DFT results

Task: estimate the WC result for Mn2SnS4 (Cmmm).
Answer: magnetic moment per atom 0.00 μB/atom

Task: estimate the r²SCAN result for VTaO₅ (Pm) (under 6 GPa).
Answer: mass per unit volume 6.332 g/cm^3, ⟨d_NN⟩ 1.814 angstrom and mean bond length between the V site and its 6 nearest neighbours 1.874 angstrom

Task: estimate the PBEsol result for ordered Ge₀.₂₅Si₀.₇₅C (Cm) (+4.5% [001]/[010] shear strain).
Answer: ⟨d_NN⟩ 1.889 angstrom, shortest Si–neighbor distance in the first coordination shell 1.873 angstrom and d_max from Si to its first coordination shell 1.928 angstrom

Task: estimate the r²SCAN result for Sn₂LaKO₆ (P4/mmm).
Answer: electron band mass 0.24 m_0

Task: estimate the PBEsol result for Sr₃RbAsSe₂ (P4/mmm) (-3% biaxial strain parallel to (001), zero out-of-plane strain).
Answer: density of states within about 0.2 eV of the Fermi energy 0.242 states/eV per atom, energy difference ΔE with respect to the unstrained lattice 18.62 meV atom⁻¹ and mean biaxial stress (tension positive) -2.802 GPa

Task: estimate the PBEsol result for Fe4PtNi5 (P2/m) (-4.5% biaxial strain in the (100) plane, other dimensions held).
Answer: computed energy band gap 0.00 eV

Q: What does AM05 give for CsCl-type MnV?
A: The mean Fermi velocity ⟨v_F⟩ is 4.990 10⁵ m/s.

Q: What does PBE give for rock salt NbN (under 9 GPa)?
A: The bulk modulus is 349 GPa.
Measurements on NbN (Fm-3m) at ambient pressure find a bulk modulus of 292 GPa (single crystal, from measured single-crystal elastic constants).

Task: estimate the PBE result for ordered Mg₀.₂Zn₀.₈O (R3m) (+4.5% biaxial strain parallel to (0001), zero out-of-plane strain).
Answer: direction-averaged hole mass m_h (harmonic mean) 0.490 m_0, energy difference ΔE with respect to the unstrained lattice 41.72 meV atom⁻¹ and mean biaxial stress (tension positive) 11.14 GPa

Task: estimate the GW (G0W0@PBE) result for B2 LiF.
Answer: computed lowest direct band-gap energy E_dir 12.88 eV
Experimentally, LiF (Fm-3m) has a band gap of 13.6 eV (direct, at zone centre).

Q: What does PBEsol give for bcc Ni?
A: The magnetic moment per atom is 0.56 μB/atom.
Experimentally, Ni (bcc, Im-3m) has a saturation moment per atom of 0.52 μB (film under 3.5 nm thick on GaAs(001)).

Task: estimate the HSE06@PBE result for ordered GaSe₀.₅S₀.₅ (R3m) (under 6 GPa).
Answer: computed lowest direct band-gap energy E_dir 2.045 eV

Q: What does PBEsol give for B33 NiZr?
A: The d_max from Ni to its first coordination shell is 2.747 angstrom.

Q: What does r²SCAN give for Al₃CuLa (I4mm)?
A: The density of states within about 0.2 eV of the Fermi energy is 0.266 states/eV per atom.

Q: What does PBE give for Co₃Ta₂P (P6₃/mmc)?
A: The maximum local spin moment is 0.000 μB.

Q: What does PET-MAD-S 1.6 (machine-learned potential) give for Ga₃PAsSb (Imm2) (under uniaxial strain of -1.2% in the [001] direction)?
A: The V/N is 23.7 Å³/atom.

Task: estimate the PBEsol result for wurtzite BAs (P6₃mc) (-1.2% isotropic strain within the (0001) plane).
Answer: lowest q = 0 optical phonon frequency ν_opt (minus sign if imaginary) 130.7 cm-1 and relative permittivity ε_r (electronic contribution, averaged over directions) 9.668

Task: estimate the PET-OMat-S (machine-learned potential) result for cubic perovskite PbRbI₃ (remark: without LO-TO splitting).
Answer: highest-frequency Γ mode without LO–TO splitting 66 cm-1

Q: What does PBEsol give for TaVO₄ (Cmmm) (under 20 GPa)?
A: The a is 6.407 angstrom, the b-axis lattice constant is 6.478 angstrom, the lattice constant c is 2.926 angstrom, the mass per unit volume is 8.091 g/cm^3, the ⟨d_NN⟩ is 1.925 angstrom and the shortest Ta–neighbor distance in the first coordination shell is 1.945 angstrom.

Q: What does WC give for Pt₇Co₆Fe (P4/mmm)?
A: The density of states within about 0.4 eV of the Fermi energy is 1.161 states/eV per atom, the spin polarization ratio near the Fermi energy is -57.92 % and the maximum local spin moment is 2.968 μB.

Task: estimate the r2SCAN+D4 result for KCsTe (F-43m) (fixed CsKSe cell).
Answer: G_Hill 1.44 GPa, Hill-averaged Young's modulus 4.25 GPa, elastic stiffness constant C11 30.56 GPa, elastic stiffness constant C12 23.93 GPa and elastic stiffness constant C44 0.76 GPa

Task: estimate the r²SCAN result for corundum-type V₂O₃ (R-3c) (under uniaxial strain of +2% in the [1-100] direction).
Answer: magnetic moment per atom 0.00 μB/atom

Task: estimate the PET-OMAD-S (machine-learned potential) result for MoZrN₂ (P-6m2) (+1% biaxial strain parallel to (0001), zero out-of-plane strain).
Answer: lowest q = 0 optical phonon frequency ν_opt (minus sign if imaginary) 147.4 cm-1

Q: What does LDA+U give for HfSn₂TiO₈ (P-1)?
A: The computed energy band gap is 2.25 eV.

Q: What does Stillinger-Weber (force field) give for Hg4SeTe2S (P1)?
A: The G_Hill is 16.53 GPa, the Hill-averaged Young's modulus is 44.61 GPa, the Γ-point frequency of the computational cell's topmost phonon branch is 328.5 cm-1 and the relative energy taking the Pm atomic ordering with 46% unlike-species pairs as zero is 1.429 meV atom⁻¹.

Task: estimate the PET-OMat-S (machine-learned potential) result for InScAl2N4 (P-42m).
Answer: elastic stiffness constant C44 91.37 GPa, Poisson's ratio from the Hill-averaged bulk and shear moduli 0.293, isotropic aggregate V_P 7.622 km/s, aggregate shear-wave velocity V_S 4.122 km/s and θ_D^el 584.9 K

Q: What does PBEsol give for FeSe (P6₃/mmc) (under uniaxial strain of +1.5% in the [1-100] direction)?
A: The strain averaged over the two transverse directions is -0.460 %.

Q: What does r²SCAN give for a sheet of Bi₂CuS₄ (fixed MnBi₂S₄ cell)?
A: The density of states within about 0.2 eV of the Fermi energy is 0.512 states/eV per atom.

Task: estimate the PBE result for alpha-CsCl (Pm-3m) (+1.5% biaxial strain in the (001) plane).
Answer: V/N 38.2 Å³/atom
In the lab, unstrained CsCl (Pm-3m) shows a volume of 34.84 Å³/atom (diffraction).

Task: estimate the r²SCAN result for Sc2YAlO6 (P-6m2) (at 16 GPa).
Answer: electron band mass 0.58 m_0

Task: estimate the PBE+D3 result for ordered Se₁.₅S₅.₅As (P-1) (remark: doubtful).
Answer: direction-averaged hole mass m_h (harmonic mean) 1.400 m_0

Q: What does LDA give for SnTiMoTe6 (Cm) (-1% biaxial strain in the (001) plane)?
A: The density of states within about 0.2 eV of the Fermi energy is 0.503 states/eV per atom.